Computed values

- ZnCuO2 (P3m1): revPBE bulk modulus 124 GPa
- SnAs (Fm-3m), with the lattice vectors of SnSb: DFT (PBEsol) bulk modulus 26 GPa
- TiCu2Al (P4/mmm): DFT (PBE) bulk modulus 125 GPa
- Ga2CoFe (Pmc21): SevenNet-0 (machine-learned potential) bulk modulus 104 GPa
- Ge2SiN4 (Fd-3m): DFT (PBEsol) bulk modulus 261 GPa
- InGa2PAs2 (P3m1): PET-OMat-S (machine-learned potential) bulk modulus 57 GPa
- InGaSb2 (P3m1): PET-OMat-S (machine-learned potential) bulk modulus 39 GPa
- In4TeSe2S (P3m1): PBE+D4 bulk modulus 28 GPa
- Fe3Mn3HfGe6 (P2): PET-OMat-S (machine-learned potential) bulk modulus 131 GPa
- InSc2Y3N6 (P3m1): PET-OMat-S (machine-learned potential) bulk modulus 164 GPa
- CsCl-type RuTi: r²SCAN+rVV10 bulk modulus 239 GPa
- ZrWN2 (Pmm2): PET-OMat-S (machine-learned potential) bulk modulus 299 GPa
- half-Heusler NiHfSi: DFT (PBE) bulk modulus 155 GPa
- NbTaS5 (P1): MACE-MPA-0+D3(BJ) (machine-learned potential) bulk modulus 52 GPa
- B2 ZnAu: DFT (PBEsol) bulk modulus 144 GPa; vs lab value: bulk modulus 131.5 GPa (single crystal, from measured elastic constants)
- In2Lu3As5 (C2/m): SevenNet-l3i5 (machine-learned potential) bulk modulus 70 GPa
- TiHf3Si4 (Cmmm): MACE-MPA-0 (machine-learned potential) bulk modulus 109 GPa
- HgMgSe2 (P-4m2): CHGNet 0.3.0 (machine-learned potential) bulk modulus 41 GPa
- Nb2TaVN4 (P3m1): PET-MAD-S 1.6 (machine-learned potential) bulk modulus 282 GPa
- β-ZnPd (P4/mmm): PET-OMat-S (machine-learned potential) bulk modulus 139 GPa
- AuCd2 (I4/mcm): MACE-MPA-0 (machine-learned potential) (remark: doubtful: the cell is unstable against strain in DFT) bulk modulus 61 GPa
- PdNi3Ge4 (Pm): SevenNet-0 (machine-learned potential) bulk modulus 133 GPa
- PbSi5C6 (P31m): PET-OMat-S (machine-learned potential) bulk modulus 183 GPa
- TaScO4 (I-4m2): DFT (LDA) bulk modulus 188 GPa
- ZnHg4CdSe6 (Cm), with the lattice vectors of CdHg4ZnS6: Stillinger-Weber (force field) bulk modulus 76 GPa
- YLuSi2O7 (C2/c): SevenNet-l3i5 (machine-learned potential) bulk modulus 146 GPa
- Zn2CdMg3Te6 (P3m1): DFT (PBEsol) bulk modulus 41 GPa
- BiAl2As (P-4m2): DFT (PBE) bulk modulus 50 GPa
- VBiO4 (Cmmm): PET-MAD-S 1.6 (machine-learned potential) bulk modulus 157 GPa; vs lab value: VBiO4 (C2/c): bulk modulus 150 GPa
- Zr5AlSiC3 (R3m): SevenNet-l3i5 (machine-learned potential) bulk modulus 144 GPa
- TaNbC2 (P-3m1): SevenNet-0 (machine-learned potential) bulk modulus 282 GPa
- Ru8GeSi7 (R3): SevenNet-l3i5 (machine-learned potential) bulk modulus 126 GPa